Ba2BiSbO6 (space group C2/m), +1% uniaxial strain along [100] / M06-SX / theoretical bandgap 3.19 eV
Li2ScTlS2Se2 (space group P1) / DD-r²SCANH / theoretical bandgap 2.99 eV
monoclinic NbNi (space group P2$_1$/m) / r2SCAN / volume 14.1 Å3/atom
orthorhombic O$_8$Si$_2$TiZr (space group Cmm2) / PBEsol / volume 9.6 Å3/atom
tetragonal CoGeTa (space group P4/nmm), lattice fixed to that of ZrCoGe / r2SCAN / N(E) within ~0.2 eV of E$_F$ 0.449 states/eV per atom
tetragonal Ca$_2$InPd (space group P4/mmm) / r2SCAN / E$_{form}$ -0.60 eV atom⁻¹
Al2O3 (space group Cmc21), +1% biaxial strain in the (001) plane / r2SCAN (remark: without LO-TO splitting) / highest optical phonon frequency at Γ 1048 1/cm; vs experiment: unstrained Al2O3 (corundum, R-3c): highest zone-centre phonon = 751 cm⁻¹ (ceramic, Raman backscattering)
triclinic Ge$_4$P$_4$Ru (space group P1), biaxially strained by +3% in the (001) plane / PET-MAD-S 1.6 (machine-learned potential) / frequency of the lowest Γ-point optical mode (negative values denote imaginary frequencies) 127.3 1/cm
monoclinic Ge$_2$O$_7$ScY (space group C2), biaxially strained by -2.4% in the (001) plane / MACE-MPA-0 (machine-learned potential) / strain-induced change in total energy 9.218 meV/atom / average in-plane normal stress (+ tensile, − compressive) -4.629 GPa
orthorhombic Co$_2$C (dicobalt carbide) (space group Pnnm), +2.4% uniaxial strain parallel to [100] / MACE-MPA-0 (machine-learned potential) / strain-induced change in total energy 2.451 meV/atom / uniaxial stress (tension positive) 3.578 GPa
monoclinic Cu$_2$MgSeSiTe$_3$ (space group Cm) / HISS / theoretical bandgap 2.04 eV
tetragonal ordered ZnSe$_{0.8}$Te$_{0.2}$ (space group I-4m2) / PET-OMAD-S+D3(BJ) (machine-learned potential) / volume 22.7 Å3/atom
β-Mg2P2O7 (space group C2/m) / HSE06 / lattice parameter a 6.448 Å / cell length b 8.288 Å / c-axis lattice parameter 4.507 Å / density 3.159 g/cm^3 / average nearest-neighbor distance 1.617 Å / β angle of the conventional unit cell 103.7 deg; vs experiment: Mg2P2O7 (monoclinic, P21/c): density = 3.058 g/cm³
rhombohedral Hg$_2$Mg$_3$S$_2$Te$_3$ (space group R3m) / PET-OMat-S (machine-learned potential) / volume 30.9 Å3/atom
tetragonal ordered CdSe$_{0.5}$Te$_{0.5}$ (space group I-42d) / PBEsol / G$_{VRH}$ 14.67 GPa / aggregate Young's modulus Y (VRH) 39.82 GPa / elastic stiffness c11 58.05 GPa / elastic stiffness c12 40.70 GPa / elastic stiffness c13 40.89 GPa
NiZnAl (space group Imma) / PBEsol+DMFT / largest paramagnetic-state d-shell local moment at long times 0.034 Bohr magnetons / largest unscreened (instantaneous) d-shell local moment 0.924 Bohr magnetons / ratio of the quasiparticle effective mass to the band mass 1.115
fluorite calcium difluoride, applied [001]–[110] shear of +1.12% / HSE06+BSE / electron–hole binding energy of the lowest direct excitonic state 1.315 eV / spectral position of the lowest-energy bright exciton 8.375 eV / refractive index at 589 nm including excitonic effects 1.573; vs experiment: unstrained CaF2 (Fm-3m): exciton binding energy = 1 eV (single crystal, from exciton peak to conduction band bottom, spectra accuracy about 0.6 eV, X-ray emission/quantum yield spectra), refractive index = 1.431 (at 800 nm)
monoclinic C$_5$HfSi$_4$ (space group Cm) / LDA (remark: doubtful: it includes the strain energy of another functional's geometry) / E$_{form}$ 0.53 eV atom⁻¹
trigonal IO$_6$ScSn (space group P312) / WC (remark: doubtful: it relaxed to a cell whose proportions differ from the given one's by over 8%; without LO-TO splitting) / highest optical phonon frequency at Γ 620 1/cm
LaNi4In (space group F-43m) / MACE-MPA-0 (machine-learned potential) / volume 15.6 Å3/atom
tetragonal Ag$_2$InMgZr$_8$ (space group I4/mmm) / PBEsol (remark: doubtful: it relaxed to a cell whose proportions differ from the given one's by over 8%) / frequency of the lowest Γ-point optical mode (negative values denote imaginary frequencies) 63.97 1/cm
monoclinic GeSe$_4$Sr$_2$ (space group P2$_1$/m) / LDA / theoretical direct gap E$_g$,dir 1.274 eV; vs experiment: GeSe4Sr2 (Ama2): band gap = 2.0 eV (optical)
hexagonal HfPdZn$_4$ (space group P6/mmm) / LDA (remark: doubtful: it includes the strain energy of another functional's geometry) / E$_{form}$ -0.33 eV atom⁻¹
rhombohedral ScAlO$_3$ (scandium orthoaluminate) (space group R3c) / r2SCAN / directionally averaged hole effective mass (harmonic mean) 1.140 m_0
tetragonal PbTa$_2$O$_6$ (lead metatantalate) (space group P4/mmm), ε = +2.25% along [001], all other strain components zero / HSE06+BSE / refractive index at 589 nm including excitonic effects 2.515
triclinic Br$_3$ClS$_4$Zr$_2$ (space group P1) / HSE06+D3(BJ) / bulk modulus K 26 GPa
trigonal Ga$_2$PtRh$_3$ (space group P-3m1) / r2SCAN / frequency of the lowest Γ-point optical mode (negative values denote imaginary frequencies) 104.8 1/cm
orthorhombic InPdPtSc (space group Imm2) / HSE06 / theoretical bandgap 0.00 eV
monoclinic PtS$_3$Se$_3$Sn$_2$ (space group Cm), +2% biaxial strain in (001), no Poisson relaxation / rVV10 (remark: without LO-TO splitting) / highest optical phonon frequency at Γ 291 1/cm
cubic Ba$_2$O$_6$PdZr (space group Fm-3m) / LC-ωPBE / bulk modulus K 186 GPa
monoclinic BrCl$_2$OSb (space group C2/m) / r²SCAN+D3(BJ) / theoretical direct gap E$_g$,dir 1.329 eV
Ag3VS2Se2 (space group Cmm2), on the lattice of Na3VS2Se2 / LDA / theoretical bandgap 0.37 eV